DFT results

When WAl4 (I4/m) is calculated with HSE06, the calculated electronic band gap is 0.00 eV. We ran r2SCAN on K5CuP2 (R-3m) and found that its calculated electronic band gap is 1.40 eV. We ran rev-vdW-DF2 on CuScF4 (P-43m) (at 4 GPa) and found that its calculated electronic band gap is 1.23 eV. When Cs3TeO4F (I4/mcm) is calculated with HSE12s, the calculated electronic band gap is 5.36 eV. We ran r2SCAN on Nb2TaVSi4Sb4 (I4mm) (on the lattice of Nb2TaVGe4Sb4) and found that its calculated electronic band gap is 0.00 eV. We ran HSE06 on Ru4PtNi (Cm) (Cm order with 38% unlike pairs) and found that its calculated electronic band gap is 0.00 eV. We ran HISS on Ga3PBi2 (P4/mmm) (on the lattice of In3PBi2) and found that its calculated electronic band gap is 0.00 eV. We ran r2SCAN on Na4HgP2 (R-3m) (-0.75% uniaxial strain along [0001]) and found that its calculated electronic band gap is 1.25 eV. We ran PBEsol on TlNbF8 (Amm2) and found that its calculated electronic band gap is 1.67 eV. When DyIrAl2 (Cmcm) (on the lattice of DyNiAl2) is calculated with r2SCAN, the calculated electronic band gap is 0.00 eV. When Fe2TlTe3 (Cmcm) (spins up-up-down-down) is calculated with HSE06, the calculated electronic band gap is 0.00 eV. When chalcopyrite AgAlSe2 (I-42d) (-1% uniaxial strain along [001]) is calculated with HSE03, the calculated electronic band gap is 2.13 eV. When unstrained AgAlSe2 (I-42d) is measured, the band gap is 2.55 eV. We ran r2SCAN+rVV10 on Nb2ZrS4Te2 (P-3m1) and found that its calculated electronic band gap is 0.00 eV. We ran HSE06 on MnRh5Ag2 (I4/mmm) (remark: not the ground state) and found that its calculated electronic band gap is 0.00 eV. We ran HSE06 on Ir2CoPdSi2 (P3m1) (-1% biaxial strain in the (0001) plane) and found that its calculated electronic band gap is 0.00 eV. We ran HSE06+D3 on Sn2PtS3Se3 (P3m1) and found that its calculated electronic band gap is 1.00 eV. When Ba6SSe3Te2 (C2/m) (-2.4% biaxial strain in the (100) plane) is calculated with HSE06, the calculated electronic band gap is 2.37 eV. We ran vdW-DF3-opt1 on BiCN2F (Cmcm) and found that its calculated electronic band gap is 1.45 eV. When C4H4I2HgN2 (C2/c) is calculated with DD-r2SCANH+SOC, the calculated electronic band gap is 3.33 eV. We ran r2SCAN on Ni2Se3 (Cmcm) (on the lattice of Pd2Se3) and found that its calculated electronic band gap is 0.41 eV. We ran HSE06 on MgAg2ZrSe4 (I-4) (+1.2% biaxial strain in the (001) plane) and found that its calculated electronic band gap is 2.57 eV. We ran LDA on HfTi4S10 (P-3m1) and found that its calculated electronic band gap is 0.00 eV. We ran PBEsol+DMFT on PdPbI6 (R-3m) (+1.5% biaxial strain in the (0001) plane) and found that its calculated electronic band gap is 0.00 eV. When La3Ga5SnO14 (P321) (-1% biaxial strain in the (0001) plane) is calculated with PBEsol, the calculated electronic band gap is 3.45 eV. In the lab, unstrained La3Ga5SnO14 (langasite family, P321) shows a band gap of 4.6 eV. We ran HSE06 on In5P2AsSb2 (I-4m2) and found that its calculated electronic band gap is 0.37 eV. When NbMo3CN3 (P3m1) is calculated with TPSS, the calculated electronic band gap is 0.00 eV. When Cu8Ge (I4/mmm) is calculated with AM05, the calculated electronic band gap is 0.00 eV. When SnSHCl (R3m) is calculated with HSE06+D3(BJ), the calculated electronic band gap is 0.54 eV. When Au4Ag2Cd3 (C2/m) is calculated with HLE17, the calculated electronic band gap is 0.00 eV. We ran HSE06 on PbMoF6 (P312) (+3% uniaxial strain along [0001], other dimensions held) and found that its calculated electronic band gap is 2.13 eV. When cubic perovskite potassium metatantalate (-1% biaxial strain in the (110) plane) is calculated with SCAN, the calculated electronic band gap is 2.59 eV. Measurements on KTaO3 (Pm-3m) find a band gap of 3.6 eV (n-type). We ran r2SCAN on Al4GaNP4 (Imm2) (+2% uniaxial strain along [001]) and found that its calculated electronic band gap is 0.88 eV.